{"formula": "NiAsS", "sg": "Pca2_1, orthorhombic", "case": "(100)-oriented surface, film 11.2 angstroms in thickness", "xc": "r²SCAN", "calculated band gap E_g [eV]": 0.00}
{"formula": "SrTiO3", "sg": "R-3, rhombohedral", "case": "(10-11)-oriented surface, film 4.4 angstroms in thickness", "xc": "r²SCAN", "VBM depth below vacuum [eV]": 5.11, "expt.": "SrTiO3 (cubic perovskite, Pm-3m): ionisation energy = 7.5 eV ((001) face, photoelectron spectroscopy)"}
{"formula": "MnFe3", "sg": "P6_3/mmc, hexagonal", "case": "(0001)-oriented surface, film 7.8 angstroms in thickness", "xc": "r²SCAN", "mean density of states in a window of roughly ±0.2 eV centred on E_F [states/eV per atom]": 0.640, "near-E_F spin polarization [%]": -47.22, "largest local magnetic moment (spin contribution) [μB]": 4.103}
{"formula": "SnGe2SiO8", "sg": "Cmmm", "case": "neutral O vacancy (next to 2 Ge and 1 Sn), 24-atom cell, from the pure elements", "xc": "GGA-PBEsol", "formation energy E_f [eV]": 3.98}
{"formula": "MgZn2Te3", "sg": "C222_1, orthorhombic", "case": "(110)-oriented surface, film 5.9 angstroms in thickness", "xc": "r²SCAN", "EA [eV]": 3.43}
{"formula": "ScCo6Ge6", "sg": "P6/mmm", "case": "(10-11) surface, 11.3 Å film", "xc": "HSE", "remark": "doubtful: it includes the strain energy of another functional's geometry", "surface energy [J m-2]": 1.90}
{"formula": "Ba2Pd4GaSb3", "sg": "P-4m2", "case": "neutral Ba vacancy, 30-atom cell", "xc": "HSE", "mean density of states in a window of roughly ±0.4 eV centred on E_F [states/eV per atom]": 0.440}
{"formula": "MgSc3In2", "case": "(110) surface slab, ≈8 Å thick, In → Tl substitution at the outermost In sites", "xc": "HSE", "mean density of states in a window of roughly ±0.2 eV centred on E_F [states/eV per atom]": 0.841}
{"formula": "Ni5Sn7", "sg": "I4mm", "case": "In substituting for Sn (site 3 of 3), 1 in 21", "xc": "HSE", "mean density of states in a window of roughly ±0.4 eV centred on E_F [states/eV per atom]": 0.279}
{"formula": "Zr2Sn2S7Se", "sg": "P3m1, trigonal", "case": "sulfur-site bromine (Br(S)) (site 5 of 7), 3.57% Br-doped", "xc": "EV93", "remark": "doubtful", "total magnetization of the cell [μB]": 0.473, "largest local magnetic moment (spin contribution) [μB]": 0.099}
{"formula": "ordered Ge0.125Si0.875", "sg": "P1, triclinic", "case": "neutral germanium antisite on the silicon site (Ge(Si)) (site 5 of 14), supercell of 32 atoms, under silicon-rich conditions", "xc": "PET-OMat-S (machine-learned potential)", "formation energy E_f [eV]": 0.01}
{"formula": "Al5NAs4", "sg": "Cm", "case": "neutral As-on-Al antisite (site 2 of 5), 50-atom cell, from the pure elements", "xc": "r²SCAN", "formation energy E_f [eV]": 2.77}